r²SCAN run on GaN in Fm3̄c, (1 0 0) surface plane finished: surface energy per unit area = 0.75 J/m²
HSE run on Ga₂SrO₄ in C2 finished: theoretical direct gap Eg^dir = 4.66 eV, theoretical Eg (with SOC) = 4.66 eV; vs lab value: Ga2SrO4 (phase not stated): optical gap = 4.7 eV (optical absorption)
r²SCAN run on Al₄CuLi₄Si₃ in P4̄3m finished: shear modulus μ = 38 GPa, Young's modulus E = 95 GPa
r2SCAN+rVV10 run on TiSiSe₃ in C2/m finished: density = 4.53 g/cm³, cohesive energy Ec = 4.46 eV atom⁻¹
GGA-PBEsol run on Pd3BeZn2 in P4/mmm finished: bulk modulus B0 = 175 GPa
Boltzmann equation in r2SCAN run on half-Heusler NiHfSi, temperature: 300 finished: orientationally averaged κ_lat at room temperature from r2SCAN = 30.0 W/mK, lattice thermal conductivity along the least conductive direction at room temperature (BTE, r2SCAN) = 29.96 W/mK, anisotropy factor κ_lat(max)/κ_lat(min) at room temperature from the BTE with the r2SCAN meta-GGA = 1.00, mean phonon Γ/ω at room temperature (r2SCAN BTE) = 0.46 %, fractional contribution of intermode tunnelling to κph at room temperature from the phonon Boltzmann equation in r2SCAN = 0.13 %
r2SCAN+rVV10 run on orthorhombic SiAs₂ finished: shear modulus μ = 18 GPa, Young's modulus E = 43 GPa
r2SCAN+D4 run on Cu₂LuLi₂Te₄ in C2/m finished: magnetization M = 0.00 μ_B/atom
r2SCAN+rVV10 run on TcMo₂ in I4/mmm, (1 1 0) surface plane finished: surface energy per unit area = 3.24 J/m²
r²SCAN run on Mg3Nb2O8 in C2/m finished: κph,a (300 K, r2SCAN BTE) = 11.31 W/mK, phonon thermal conductivity along b at room temperature from r²SCAN Boltzmann transport calculations = 10.85 W/mK, r2SCAN BTE lattice thermal conductivity along c at room temperature = 10.52 W/mK, r2SCAN BTE mean free path Λ50 at 50% thermal conductivity accumulation at room temperature = 54.4 nm, isotropic average of the lattice thermal conductivity tensor at room temperature without isotopic disorder (phonon Boltzmann equation, r2SCAN meta-GGA) = 10.73 W/mK, r2SCAN BTE 4ph share of heat-carrying phonon scattering at room temperature = 2.9 %
r2SCANh run on orthorhombic I TiO₂ finished: cell volume per atom = 9.5 Å³ per atom; vs lab value: volume = 10.72 Å³/atom (diffraction)
r2SCAN+rVV10 run on KYCd2Te4 in P-3m1 finished: cell volume per atom = 35.0 Å³ per atom
r2SCAN+U run on VCaO₂ in R3̄m, (101̄4) surface plane finished: surface energy per unit area = 1.02 J/m²
r2SCAN+rVV10 run on In₅CdS₈ in F4̄3m finished: ωp (E ∥ a) = 2.76 eV, ωp,b = 2.76 eV, plasma frequency along the c axis = 2.76 eV, maximum directional plasma frequency ωp,max = 2.76 eV
r²SCAN run on CrMg₂H₆ in C2/c finished: maximum on-site magnetic moment = 1.38 Bohr magnetons, magnetic polarization J = 0.30 T, FM stabilisation energy against the most favourable competing order = 49 meV per magnetic atom
r2SCAN+rVV10 run on Sc₂SeS₂ in Immm finished: enthalpy of formation = -2.12 eV atom⁻¹
anisotropic Eliashberg theory in PBEsol run on ScNb₄C₄H in I4/m finished: Tc (aniso. Eliashberg) = 8.3 K
r2SCAN+U run on SnMnGeO₅ in P1̄ finished: enthalpy of formation = -1.96 eV atom⁻¹
r2SCAN+U run on Rb4Cu2HgO4 in Pbam finished: density = 4.75 g/cm³, energy relative to competing phases = 39 meV/atom
r²SCAN run on Ba3Al4O9 in P-1 finished: bulk modulus B0 = 84 GPa
GGA-PBEsol run on YGe₂ in I4₁/amd, (1 0 3) surface plane finished: surface energy per unit area = 0.72 J/m²
G₀W₀@r2SCAN run on In₂LiS₄ in Fd3̄m, start: r²SCAN finished: quasiparticle renormalization factor Z at EF from G₀W₀ on top of r²SCAN = 0.57, G0W0 band narrowing at the Fermi level (r2SCAN starting point) = 0.00 %, occupied bandwidth from G₀W₀ on top of r²SCAN = 5.49 eV
r²SCAN run on 3R-WS₂ finished: ε∞ (r2SCAN) = 10.61; vs lab value: electronic permittivity = 19 (3R, in the basal plane, 298 K, derived from reflectance at 0.83 um)
HSE run on InSbS₄ in I4̄ (remark: relaxed again to an a axis 7% longer than its try's) finished: ω of the strongest Raman mode in HSE06 = 261 cm^-1, Raman scattering efficiency of the strongest peak above 50 cm⁻¹ (HSE06) = 1124.8 10⁻⁹ per cm and steradian, total Raman dS/dΩ (HSE06, non-LO modes with ω > 50 cm⁻¹) = 3343.4 10⁻⁹ per cm and steradian, fraction of the total integrated Raman intensity in the strongest peak (HSE06) = 34 %, maximum phonon frequency ω_max at Γ (HSE06, no NAC) = 385 cm^-1
r²SCAN run on Ir2Sb5As in C2/m, (010) surface finished: vacuum work function = 4.68 eV
r2SCAN+U+rVV10 run on BeCu₂O₃ in Pmmn finished: bulk modulus B0 = 123 GPa
r2SCAN+U run on NpZnBa₂O₆ in Fm3̄m finished: highest zone-centre vibrational wavenumber excluding the longitudinal-optical (LO) shift = 727 cm^-1, ratio of strongest-line to total infrared intensity (I_max/I_tot) = 52 %, IR intensity of the strongest mode = 4023 km/mol per formula unit, ΣI_IR/V (all modes) = 52.96 km/mol per Å³, strongest IR peak wavenumber = 552 cm^-1
r2SCAN+rVV10 run on PbTe₃ in P4/mmm finished: shear modulus μ = 14 GPa, Young's modulus E = 39 GPa
r²SCAN run on LiCa5BiS2F10 in I4mm finished: theoretical Eg = 1.00 eV
derived from AMSET without the carriers' screening of phonons (r2SCAN's bands fitted to HSE06's, with spin-orbit coupling), and from the phonons' Boltzmann equation (r2SCAN+rVV10) run on Tl₃GeTe₃ in R3̄, temperature: 300 finished: maximum p-type thermoelectric figure of merit at 600 K (κL scaled from 300 K) = 1.65
r2SCAN+rVV10 run on CdHgAu in P3m1 finished: degree of current spin polarization (negative when minority-spin dominated) = 0.00 %, √⟨v_F²⟩ = 12.33 10⁵ m/s, ħω_p (minimum over directions) = 7.56 eV, ρ × λ = 10.2 10⁻¹⁶ Ω m², resistivity × electron MFP, best axis = 9.2 10⁻¹⁶ Ω m², ρ0λ along the worst transport axis = 10.8 10⁻¹⁶ Ω m²
r²SCAN run on Ac₂O₂S in P3̄m1 finished: shear modulus μ = 48 GPa, Young's modulus E = 122 GPa